Compound  Space group  System  Functional  Remark  Result  measured
hexagonal AuCaB  No. 187  -  DFT (r2SCAN)  -  cell volume per atom 18.2 A^3/atom  -
tetragonal ordered InAs$_{0.5}$Sb$_{0.5}$  No. 129  -  DFT-PBEsol  -  computed VBM–CBM gap 0.00 eV  InAs0.5Sb0.5 (alloy, zinc blende, F-43m): band gap 0.11 eV (film, 5 K, magneto-infrared transmission)
HfIr2Pt  Cmmm  -  DFT (r2SCAN)  -  cell volume per atom 15.5 A^3/atom  -
Ga2AsSb  Pmm2  -  DFT (LDA)  -  cell volume per atom 24.8 A^3/atom  -
monoclinic ZnBeTe$_2$  No. 8  -  hybrid DFT (HSE06)  -  cell parameter a 13.77 Å; lattice parameter b 4.151 Å; c 7.239 Å; density 5.369 g/cm3; average distance from each atom to its closest neighbor 2.495 Å; cell angle beta (conventional cell) 99.69 deg  -
tetragonal WTi$_2$  No. 139  (001) in-plane biaxial strain of -1.5%  DFT-PBEsol  -  electronic density of states near the Fermi level (within about 0.2 eV) 1.636 states/eV per atom; mean carrier speed at the Fermi energy 2.810 10⁵ m/s; strain energy E$_s$ 4.709 meV per atom; average in-plane stress (tensile positive) -3.529 GPa  -
Cu2In  C2/c  -  HSE12s  -  computed VBM–CBM gap 0.00 eV  -
orthorhombic TaLa$_3$O$_7$  No. 20  -  DFT-PBEsol  -  cell parameter a 7.667 Å; lattice parameter b 10.98 Å; c 7.779 Å; density 7.195 g/cm3; average distance from each atom to its closest neighbor 2.151 Å  -
tetragonal AgBO$_2$  No. 122  -  PBEsol+D3(BJ)  -  computed VBM–CBM gap 1.15 eV  -
tetragonal TiGeO$_4$  No. 119  (001) in-plane biaxial strain of -2%  DFT-PBEsol  -  strain energy E$_s$ 8.459 meV per atom; average in-plane stress (tensile positive) -6.101 GPa  -
BeCd3S4  P-43m  -  TASK  -  computed VBM–CBM gap 3.23 eV  -
Ru4CoNi5  P2/m  -  DFT-PBEsol  -  K$_0$ 259 GPa  -
trigonal Ga$_5$In$_3$Se$_5$S$_3$  No. 156  -  HSE06+D3(BJ)  -  formation enthalpy -0.67 eV/atom  -
ZrTiS4  Imma  -  SCAN  doubtful: it includes the strain energy of another functional's geometry  formation enthalpy -1.64 eV/atom  -
Ag4Si  Cmmm  -  PET-MAD-S 1.6 (machine-learned potential)  -  lowest ω$_{opt}$(Γ) (< 0 if imaginary) 76.64 cm^-1  -
cubic Mg$_2$C  No. 225  (110) in-plane biaxial strain of +1.5%  DFT (r2SCAN)  -  strain energy E$_s$ 4.201 meV per atom; average in-plane stress (tensile positive) 3.276 GPa  -